DFT results

Crystal; Symmetry; System; experiment; Method; Remark; Result
LiLuNiGe; F-43m; -; -; PBEsol; -; lowest zone-center optical phonon frequency (negative if imaginary) 162.9 1/cm
SnGe₂C₄Si; I-4; -; -; HSE12; doubtful: it includes the strain energy of another functional's geometry; enthalpy of mixing ΔH_mix from the I-4 end members SnGe₆Si and SnC₆Si -205.3 meV per atom
In₄N₃P; P3m1; cadmium-on-indium substitution (Cd_In) (site 2 of 4), 1 out of 16; -; r2SCAN+SOC; -; average DOS within approximately ±0.4 eV of the Fermi level 0.078 states/eV per atom
BaSr; Fd-3m; -; -; r²SCAN; -; volume per atom 60.1 Å³ per atom
ZrFeRhGa; F-43m; neutral zirconium-on-gallium antisite defect (Zr_Ga), supercell size: 32 atoms, reference: pure elements; -; PBEsol; -; E_form 1.09 eV
Pt5B2; C2/c; (110) surface, 9.0 Å film; -; GAM; -; average DOS within approximately ±0.2 eV of the Fermi level 0.387 states/eV per atom
Lu₂Si₂O₇; P4₁2₁2; neutral vacancy on the oxygen sublattice (V_O) (site 2 of 4), supercell size: 44 atoms; undoped Lu2Si2O7 (C2/m): optical gap = 7.15 eV (10 K, exciton peak in synchrotron VUV luminescence excitation); HSEsol; -; "computed max. energy gap near EF 3.960 eV; computed energy separation between the highest filled and lowest empty states 3.960 eV"
FeCo₄Ni₃B₄; Amm2; -; -; HSE06; doubtful: the cells may be in different spin or electronic states, so their differences needn't come from the stated change; "average DOS within approximately ±0.4 eV of the Fermi level 0.252 states/eV per atom; spin polarization P close to the Fermi level -27.30 %"